## cubic perovskite rubidium manganese trichloride
GGA-PBEsol results
largest spin moment on one atom: 4.298 μB
experimental value: RbMnCl3 (phase not stated): ordered moment 3.9 μB (for Mn, 4.2 K, from (100)+(003)+(101) magnetic lines, neutron diffraction)

## VNb4O12 [No. 1]
GGA-PBEsol results
largest spin moment on one atom: 0.710 μB

## CoAsO4 [Imma], (110) surface, 4.0 Å film
HSE06 results
largest spin moment on one atom: 1.835 μB

## calcium metavanadate (CaV2O6) [No. 12], carbon substitutional on oxygen (C_{O}) (site 3 of 3), 1 of 18 replaced
AM05 results
remark: doubtful: differences from other cells or methods may come from unequal k-meshes, smearings or other settings
largest spin moment on one atom: 0.756 μB

## Mg2ZnCoF8 [P-1]
GGA-PBEsol results
largest spin moment on one atom: 2.622 μB

## BaMnPtO6 [No. 149], (11-20) face, 7.7 Å thick film
GGA-PBEsol results
largest spin moment on one atom: 2.274 μB

## FrRbMnF5 [No. 47]
r²SCAN results
largest spin moment on one atom: 3.411 μB

## copper iron tin sulfide (Cu2FeSnS4) [No. 111]
r²SCAN results
largest spin moment on one atom: 3.349 μB

## ErAgW2O8 [C2/m]
TASK results
largest spin moment on one atom: 2.897 μB

## FeNb2S6 [No. 12], 2D slab, 1L nanosheet
HSE06 results
largest spin moment on one atom: 2.603 μB

## MnAt2 [No. 12]
GGA-PBEsol results
largest spin moment on one atom: 4.732 μB

## GdTe3 [Cmcm], sheet, 2 layers
HSE06+D3(BJ) results
largest spin moment on one atom: 7.096 μB

## TmVO4 [I41/amd]
r²SCAN results
largest spin moment on one atom: 1.912 μB

## KFeMo2O8 [P-3]
SCAN+rVV10 results
largest spin moment on one atom: 4.169 μB

## SnMoO4 [No. 109], (110) face, 4.7 Å thick film
r²SCAN results
remark: not the ground state
largest spin moment on one atom: 0.000 μB

## BaOsFeO6 [No. 149], (11-20) face, 7.6 Å thick film
HSE06 results
largest spin moment on one atom: 4.045 μB

## chalcopyrite CuAlSe2 [I-42d], C substituting for Se, 3.12% C
LDA results
largest spin moment on one atom: 0.000 μB

## Ca2CrSbO6 [No. 14], (010) face, 8.3 Å thick film
HSE12s results
largest spin moment on one atom: 1.883 μB

## SrAg2SeTe [No. 156], neutral vacant strontium site (Va_{Sr}), 30 atoms/cell
GGA-PBEsol results
largest spin moment on one atom: 0.003 μB

## ZrMo3S5Te3 [P3m1], neutral Te-on-S antisite (site 2 of 5), 36-atom cell
HSEsol results
largest spin moment on one atom: 0.310 μB

## BaNi2P2O8 [No. 148]
GGA-PBEsol results
largest spin moment on one atom: 1.577 μB
experimental value: ordered moment 2 μB (for Ni, 4.2 K, neutron diffraction)

## Mn2B [I4/mcm], Fe substituting for Mn, 1 in 16
GGA-PBEsol results
remark: doubtful
largest spin moment on one atom: 0.468 μB

## Sr4MnSnO8 [No. 123]
HSE06 results
remark: not the ground state
largest spin moment on one atom: 2.740 μB

## InSnCrF6 [No. 143], 2D slab, number of layers: 2
HSE06 results
largest spin moment on one atom: 2.877 μB

## 1T-hafnium disulphide [No. 164], rhenium substitutional on hafnium (Re_{Hf}), 1 of 9 replaced
r2SCAN+rVV10 results
remark: doubtful
largest spin moment on one atom: 1.891 μB

## Be2H4BNO3F2 [R3], Sn substituting for B, 1 in 4
HSE06+D3 results
remark: doubtful: two programs disagree under rVV10
largest spin moment on one atom: 0.435 μB

## URhIn [No. 189], (10-10) face, 6.2 Å thick film
GGA-PBEsol results
largest spin moment on one atom: 2.147 μB

## BaUSi2O8 [No. 63], neutral vacant oxygen site (Va_{O}) (site 3 of 5), 24 atoms/cell
DD-r2SCANH results
remark: doubtful: differences from other cells or methods may come from unequal k-meshes, smearings or other settings
largest spin moment on one atom: 1.344 μB

## Pd2NiF8 [No. 12], (100) face, 8.9 Å thick film
HSE06 results
remark: not the ground state
largest spin moment on one atom: 1.026 μB

## MnAu4Ag [No. 123], (101) face, 9.4 Å thick film
HSEsol results
remark: not the ground state
largest spin moment on one atom: 4.508 μB

## scheelite-type europium(II) molybdate
GGA-PBEsol results
largest spin moment on one atom: 6.540 μB

## Hf2Zr2S7Se [No. 156], neutral vacant sulfur site (Va_{S}) (site 6 of 7), 48 atoms/cell
HLE16 results
largest spin moment on one atom: 0.477 μB